First-principles data

Calculations on rock-salt rubidium bromide [Fm-3m] with DFT-PBE yield a cell volume per atom of 43.1 Å^3/atom. As measured, RbBr (Fm-3m) has a volume of 40.65 Å³/atom (diffraction).